Simulation summary

1. orthorhombic Al1 In1 N3 Sc1 (No. 44): DFT-PBE first-shell Sc bond distance (max.) 2.325 Å
2. orthorhombic Mo2 Ta2 W1 (No. 69), uniaxial strain ∥ [001]: +0.8%: DFT-PBEsol first-shell Mo bond distance (max.) 3.209 Å, average strain perpendicular to the loading direction -0.270 %
3. tetragonal F2 H1 In1 (No. 123), -0.8% biaxial strain parallel to (001): DFT-PBE reciprocal of the direction-averaged inverse hole effective mass 0.591 m_e
4. H4FeNiO4 (P2/m): hybrid DFT (HSE06) computed VBM–CBM gap 2.59 eV
5. trigonal Hf4 Se10 Zr1 (No. 164): LAK computed VBM–CBM gap 0.60 eV
6. orthorhombic Ga1 In3 S4 (No. 65), in the In<sub>3</sub>GaSe<sub>4</sub> lattice: DFT-PBEsol average nearest-neighbor distance 2.801 Å, average nearest-neighbor distance at the 6-coordinate S site 2.871 Å
7. tetragonal H4 Li2 Pd1 (No. 139), -1.5% biaxial strain parallel to (001): DFT (r2SCAN) energy relative to the unstrained structure 1.869 meV atom⁻¹, mean in-plane stress (negative in compression) -1.518 GPa
8. Y2ScInN4 (R3m): DFT-PBEsol computed smallest direct gap 1.463 eV
9. rhombohedral C1 Hf1 N1 Nb1 (No. 160), uniaxial strain ∥ [1-100]: -3%: CHGNet 0.3.0 (machine-learned potential) energy relative to the unstrained structure 5.816 meV atom⁻¹, tension-positive uniaxial stress -5.591 GPa
10. In1 N1, (11-20) plane strained biaxially by -2.25%, remaining dimensions unchanged: DFT-PBEsol lowest ω<sub>opt</sub>(Γ) (< 0 if imaginary) 78.88 cm⁻¹
11. cubic B1 Bi1 Sc3 (No. 221): MACE-MPA-0 (machine-learned potential) longitudinal sound speed in the polycrystalline material 4.791 km/s, shear sound speed (polycrystalline) 2.951 km/s, Debye temperature from elastic wave velocities 354.3 K
12. cubic Ba1 O6 Ru2 Sr1 (No. 225): SevenNet-0 (machine-learned potential) average volume per atom 13.0 A^3/atom
13. hexagonal Nb<sub>5</sub>Si<sub>3</sub>, -1% biaxial strain parallel to (11-20): PET-MAD-S 1.6 (machine-learned potential) energy relative to the unstrained structure 3.309 meV atom⁻¹, mean in-plane stress (negative in compression) -3.300 GPa
14. cubic Ag2 Cd1 Pb1 (No. 216): DFT (r2SCAN) E<sub>f</sub> 0.14 eV atom⁻¹
15. PtSi (F-43m): DFT-PBE bulk modulus 123 GPa
16. monoclinic Mo1 S4 W1 (No. 8), (100) plane strained biaxially by -3.6%, remaining dimensions unchanged: GFN1-xTB (tight binding) reciprocal of the direction-averaged inverse hole effective mass 0.833 m_e, energy relative to the unstrained structure 32.82 meV atom⁻¹, mean in-plane stress (negative in compression) -9.161 GPa
17. tetragonal O8 Si1 Ti1 Zr2 (No. 119): DFT-PBE computed VBM–CBM gap 3.50 eV
18. trigonal ReS6Se2V3 (P3m1), on the lattice of Mo3ReS6Se2: PBE+D3(BJ) net magnetization 0.15 μB/atom
19. orthorhombic Al2 As1 Ga2 P3 (No. 42), uniaxial strain ∥ [010]: +1%: HSE06@PBE computed smallest direct gap 2.176 eV
20. hexagonal As1 Ba1 Li1 (No. 187), -2.4% biaxial strain parallel to (0001): DFT-PBEsol average volume per atom 25.3 A^3/atom
21. Al2Se3 (C2/m): DFT-PBE average volume per atom 22.8 A^3/atom; vs observed: Al2Se3 (Cc): volume = 24.63 Å³/atom (diffraction)
22. HfGeSiN4 (Cm): DFT-PBEsol (remark: without LO-TO splitting) ω<sub>max</sub>(Γ) 943 cm⁻¹
23. hexagonal Co5 Pd1 (No. 187): DFT-PBE lattice parameter along the a axis 2.570 Å, c 12.30 Å, crystallographic density D<sub>x</sub> 9.463 g/cm³, average nearest-neighbor distance 2.471 Å, shortest bond length from Pd to its first coordination sphere 2.570 Å, first-shell Pd bond distance (max.) 2.673 Å
24. trigonal B1 N3 Sc2 (No. 156): DFT (r2SCAN) reciprocal of the direction-averaged inverse hole effective mass 1.916 m_e
25. In2O3 (P3121), -0.5% biaxial strain in the (11-20) plane: r2SCAN+rVV10 computed VBM–CBM gap 0.81 eV; vs observed: unstrained In2O3 (Ia-3): band gap = 2.61 eV
26. monoclinic Ge1 N4 Sn2 (No. 11), sheared by +1.8% between the [100] and [010] axes: DFT-PBEsol energy relative to the unstrained structure 0.487 meV atom⁻¹, shear component of the stress tensor 0.575 GPa
27. rhombohedral Cd6 S4 Se1 Te1 (No. 146): PBE+D3 reciprocal of the direction-averaged inverse hole effective mass 0.296 m_e
28. B2 CsCl: DFT-PBE average volume per atom 37.0 A^3/atom; vs observed: volume = 34.84 Å³/atom (diffraction)
29. monoclinic Al3 Ga1 Mg2 O8 (No. 8): DFT (LDA) computed VBM–CBM gap 3.38 eV
30. tetragonal As2 I1 S4 Sc1 (No. 123): DFT-PBEsol DOS within ~0.2 eV of E<sub>F</sub> 0.303 states/eV per atom
31. rhombohedral Li8 O6 Pb1 (No. 148), -3% biaxial strain parallel to (11-20): HSE06@PBE computed VBM–CBM gap 4.22 eV
32. NaCrSe2 (R-3m): DFT (LDA) (remark: without LO-TO splitting) ω<sub>max</sub>(Γ) 267 cm⁻¹